First-principles data

- YbMn2Sb2 (space group P-3m1): r2SCAN meta-GGA (remark: not the ground state) volume 26.2 Å³ per atom; vs measured: volume = 26.35 Å³/atom (diffraction)
- LuCoZn (space group Imma): PET-OMat-S (machine-learned potential) volume 16.1 Å³ per atom